Q: What does DFT-PBEsol give for wurtzite AlN (P63mc) (+2.4% uniaxial strain along [1-100])?
A: The computed bandgap is 3.89 eV.
Measurements on unstrained AlN (hexagonal, P63mc) find a band gap of 6.28 eV (0 K).

Q: What does DFT-PBEsol give for TiCu2Pt intermetallic (Fm-3m, No. 225)?
A: The volume is 13.2 Å^3/atom.

Task: estimate the HSEsol result for Sr4SO3 (Pm-3m).
Answer: computed bandgap 3.89 eV

Task: estimate the DFT (r2SCAN) result for palladium gold tin antimonide (PdAuSnSb) (P3m1, No. 156) (remark: without LO-TO splitting).
Answer: maximum zone-center phonon frequency (no LO-TO splitting) 179 cm⁻¹

Q: What does DFT-PBEsol give for Hf2ZrCN2 (P3m1, No. 156)?
A: The electronic density of states near the Fermi level (within about 0.2 eV) is 0.272 states/eV per atom, the Voigt–Reuss–Hill shear modulus is 181.3 GPa, the Young's modulus E in the Hill approximation is 442.1 GPa, the elastic stiffness constant C11 is 497.5 GPa, the elastic stiffness constant C12 is 134.5 GPa and the elastic stiffness constant C13 is 159.8 GPa.

Task: estimate the DFT (r2SCAN) result for WMoCGe (P3m1, No. 156).
Answer: volume 12.9 Å^3/atom

Task: estimate the PET-OMAD-S (machine-learned potential) result for zinc-blende AlP (ε_biax = -0.8% in the (110) plane).
Answer: wavenumber of the lowest-lying optical phonon at the Brillouin zone centre (negative if imaginary) 435.8 cm⁻¹, directionally averaged lattice thermal conductivity κL at 300 K 86.19 W/(m K) and direction-averaged lattice contribution to the thermal conductivity at 300 K with every element isotopically pure 86.19 W/(m K)
In experiments on unstrained AlP (zincblende, F-43m), the thermal conductivity is 90 W/(m K) (298 K).

Q: What does PBEsol on HSE06 bands + spin-orbit coupling give for zinc-blende BeS (F-43m, No. 216) (-1.5% strain applied along the [111] axis)?
A: The directionally averaged electron mobility at 300 K is 596.6 cm2/V·s, the longitudinal electron mobility (parallel to stress, 300 K) is 584.6 cm2/V·s, the mean electron mobility transverse to the applied stress at 300 K is 602.6 cm2/V·s, the p-type carrier mobility at 300 K (orientational average) is 271.9 cm2/V·s, the μp (∥ stress, 300 K) is 565.2 cm2/V·s and the mean transverse hole mobility μh (⊥ loading axis, T = 300 K) is 125.2 cm2/V·s.

Q: What does DFT-PBEsol give for In2AlP3 (I-4m2)?
A: The E_form is -0.32 eV atom⁻¹.

Q: What does DFT (r2SCAN) give for lanthanum telluride (LaTe) (P63/mmc, No. 194)?
A: The volume is 35.0 Å^3/atom.
Experiment gives LaTe (Fm-3m) a volume of 33.22 Å³/atom (diffraction).

Task: estimate the DFT-PBEsol result for B2 MgAg (ε_biax = +1.6% in the (110) plane).
Answer: electronic density of states near the Fermi level (within about 0.2 eV) 0.282 states/eV per atom, average vF 12.69 10⁵ m/s, isotropically averaged Drude plasma energy 8.444 eV, directionally averaged resistivity–mean free path product 9.230 10⁻¹⁶ Ω m² and mean in-plane stress σ∥ (positive = tensile) 2.117 GPa

Task: estimate the DFT (LDA) result for GeSSe (P3m1, No. 156).
Answer: volume 20.1 Å^3/atom

Task: estimate the DFT-PBEsol result for alpha-MgH2 (P42/mnm) (+2.25% shear strain between [001] and [100]).
Answer: compression modulus 52 GPa
Measurements on unstrained MgH2 (TiO2 type, P42/mnm) find a bulk modulus of 45 GPa.

Task: estimate the AM05 result for B3N2P (I-4m2, No. 119) (ε_biax = -2% in the (100) plane).
Answer: computed minimum direct band gap 1.110 eV

Task: estimate the SCAN result for rock-salt PbSe (Fm-3m, No. 225) (+1.5% strain applied along the [001] axis).
Answer: volume 29.4 Å^3/atom
Measurements on unstrained PbSe (Fm-3m) find a volume of 28.71 Å³/atom (diffraction).

Task: estimate the DFT-PBEsol result for lutetium gold germanide (LuAuGe) (P63mc, No. 186) (ε_biax = +1.5% in the (0001) plane).
Answer: volume 19.8 Å^3/atom
Experiment gives unstrained LuAuGe (P63mc) a volume of 19.68 Å³/atom (diffraction).

Task: estimate the DFT-PBEsol result for CsRb2I3 (P-3m1).
Answer: electron effective mass m* 0.28 mₑ

Task: estimate the WC result for zirconium platinum germanide (ZrPtGe) (F-43m, No. 216).
Answer: harmonic mean of the directional hole effective masses 0.404 mₑ

Q: What does HSE06@PBE give for lithium barium arsenide (LiBaAs) (P63/mmc, No. 194)?
A: The computed minimum direct band gap is 1.516 eV.

Task: estimate the PET-OMat-S (machine-learned potential) result for ScInN2 (R-3m).
Answer: wavenumber of the lowest-lying optical phonon at the Brillouin zone centre (negative if imaginary) 96.44 cm⁻¹, directionally averaged lattice thermal conductivity κL at 300 K 7.209 W/(m K), κL perpendicular to c at 300 K 8.335 W/(m K), lattice thermal conductivity κL along c at 300 K 4.956 W/(m K) and direction-averaged lattice contribution to the thermal conductivity at 300 K with every element isotopically pure 7.212 W/(m K)

Q: What does DFT (r2SCAN) give for rock-salt YS?
A: The Debye temperature from elastic wave velocities is 379.7 K.
Experimentally, it has a Debye temperature of 370 K (from elastic constants, calculated from measured sound velocities, sound velocity).

Q: What does DFT (r2SCAN) give for LaMg (Pm-3m) (on the lattice of LaZn)?
A: The avg. NN distance rNN is 3.250 Å and the Mg-site bond length averaged over the 8 nearest neighbours is 3.250 Å.

Task: estimate the PET-MAD-S 1.6 (machine-learned potential) result for NbW2 intermetallic (I4/mmm, No. 139).
Answer: volume 16.6 Å^3/atom

Q: What does DFT-PBEsol give for zinc-blende ZnS (F-43m, No. 216) (-0.8% strain applied along the [111] axis)?
A: The strain energy is 0.562 meV atom⁻¹ and the longitudinal stress in uniaxial tension (+) or compression (−) is -0.969 GPa.

Q: What does DFT-PBEsol give for gallium aluminum nitride (GaAl3N4) (I-42m, No. 121) (remark: doubtful)?
A: The electron effective mass m* is 0.38 mₑ.

Task: estimate the RPBE result for delta-AuSn (ε_biax = +3% in the (11-20) plane).
Answer: electronic density of states near the Fermi level (within about 0.2 eV) 0.335 states/eV per atom and average vF 11.25 10⁵ m/s

Q: What does HSE06@PBE give for B4PAsSb2 (I-42m, No. 121)?
A: The computed minimum direct band gap is 1.335 eV.

Q: What does MACE-MPA-0 (machine-learned potential) give for GaBAsSb (R3m, No. 160) (ε_biax = +1.6% in the (0001) plane)?
A: The volume is 21.4 Å^3/atom.

Q: What does DFT (r2SCAN) give for rock-salt LaAs (remark: doubtful: the gap is so narrow that the bands may be crossed or inverted)?
A: The computed bandgap is 0.08 eV.

Task: estimate the WC result for cesium lithium bismuth chloride (Cs2LiBiCl6) (Fm-3m, No. 225) (remark: doubtful: it includes the strain energy of another functional's geometry).
Answer: E_form -1.66 eV atom⁻¹

Task: estimate the DFT-PBEsol result for InGaN2 (P3m1) (remark: without LO-TO splitting).
Answer: maximum zone-center phonon frequency (no LO-TO splitting) 646 cm⁻¹

Q: What does DFT (LDA) give for TiTaVAl5 intermetallic (P4/mmm, No. 123) (remark: doubtful: it includes the strain energy of another functional's geometry)?
A: The E_form is -0.31 eV atom⁻¹.